crystal	symmetry	measured	theory	remark	highest zone-center phonon [cm-1]
zirconium germanate	#119	ZrGeO4 (I41/a): highest zone-centre phonon = 802 cm⁻¹ (powder, Raman spectroscopy)	r²SCAN	without LO-TO splitting	735
Au2PPbSb	#38	-	SevenNet-l3i5 (machine-learned potential)	without LO-TO splitting	357